compound  symmetry  system  theory  remark  highest optical phonon frequency at Γ [cm-1]  observed
AgZn2AlS4  I-42m  -  PET-MAD-S 1.6+D3(BJ) (machine-learned potential)  without LO-TO splitting  446  -
Hf3S2Se3Te  P3m1  -  r2SCAN+rVV10  without LO-TO splitting  303  -
CdI2-type SiS2  P-3m1  -1% uniaxial strain along [11-20]  PET-OMat-S+D3(BJ) (machine-learned potential)  without LO-TO splitting  578  unstrained SiS2 (bulk chain structure of edge-sharing tetrahedra, Ibam): highest zone-centre phonon = 630 cm⁻¹ (Raman)
rhombohedral ZrTeHI  R3m  -  rVV10  without LO-TO splitting  881  -
tetragonal LiHfSc2  P4/mmm  -  PBEsol  without LO-TO splitting  319  -
cubic SnMn  P213  keeping the MnGe lattice  PBEsol  without LO-TO splitting  371  -
monoclinic AsS2  C2/m  keeping the SbS2 lattice  LDA  without LO-TO splitting  452  -
orthorhombic ZnAg2SiS2Se2  Fmm2  -  PET-OMAD-S (machine-learned potential)  without LO-TO splitting  460  -